Crystal & Space group & System & Theory & Remark & Result & experiment \\
\hline
ordered BiBr$_{1.5}$Cl$_{1.5}$ & - & 2D form & PBEsol & doubtful & IP 7.4 eV & - \\
fcc Ru & - & (311) facet, 6.9 Å slab & EAM (force field) & - & specific surface energy 2.9 J m-2 & - \\
ordered Cd$_{0.6}$Zn$_{0.4}$S & Cm & (010) facet, 4.0 Å slab & PBEsol & - & average distance from each atom to its closest neighbor 2.325 Å; film thickness t from the outermost nuclear positions 2.904 Å; shortest interatomic distance 2.236 Å & - \\
wurtzite CdO & - & (11$\bar{2}$0) facet, 7.3 Å slab & r2SCAN+D3(BJ) & - & computed direct band gap 1.043 eV & CdO (Fm-3m): smallest direct gap 2.26 eV (polycrystal, optical, degenerate n-type, annealed at 900 C, Burstein shifted, photocurrent spectroscopy) \\
Fe2CoNi & P4/mmm & - & PBE & - & DOS near E$_F$ (about ±0.4 eV) 1.100 states/eV per atom; spin polarization P close to the Fermi level -71.23 %; elastic constant C$_{11}$ 190.8 GPa; elastic constant C$_{12}$ 198.8 GPa; elastic constant C$_{13}$ 167.9 GPa; elastic constant C$_{33}$ 206.2 GPa & - \\
InTe & - & neutral In vacancy in a sheet, calculated in a cell of 36 atoms & PBEsol & - & separation of the outermost nuclei along the surface normal 5.585 Å; average outward displacement of the defect's nearest neighbors -0.772 Å; maximum host-atom displacement 1.344 Å & - \\
NiPtGeSi & - & (110) slab, thickness ≈ 7 Å, indexed as {110} in the underlying tetragonal cell, Hf substituted for the outermost Ge & r2SCAN & doubtful & DOS near E$_F$ (about ±0.2 eV) 0.281 states/eV per atom & - \\
InGa3O6 & Cm & N substituting for O (site 6 of 6), 1 in 18 & PBE & - & computed maximum bandgap in the neighbourhood of the Fermi energy 1.342 eV; computed highest occupied to lowest unoccupied eigenvalue gap 1.342 eV & (In0.25Ga0.75)2O3 (alloy): band gap 4.55 eV (film) \\
3R-MoS$_2$ & R3m & - & PBE & doubtful: it includes the strain energy of another functional's geometry & formation energy from the elements -0.9 eV atom⁻¹ & MoS2 (P63/mmc): formation enthalpy -0.954 eV/atom \\
ordered InSe$_{0.5}$S$_{0.5}$ & R3m & 2D form, 4-layer & PBE+D3(BJ) & doubtful & IP 5.9 eV & - \\
chalcopyrite GaAgSe$_2$ & I$\bar{4}$2d & - & HSE06@PBE & - & computed maximum bandgap in the neighbourhood of the Fermi energy 1.410 eV; computed highest occupied to lowest unoccupied eigenvalue gap 1.410 eV & band gap 1.8 eV (powder, optical band gap) \\
ordered Ga$_{0.8}$Al$_{0.2}$As & Cm & - & r2SCAN & - & computed maximum bandgap in the neighbourhood of the Fermi energy 1.111 eV; computed highest occupied to lowest unoccupied eigenvalue gap 1.111 eV & Ga0.8Al0.2As (alloy, F-43m): band gap 1.7 eV (film, host layers of quantum well solar cell) \\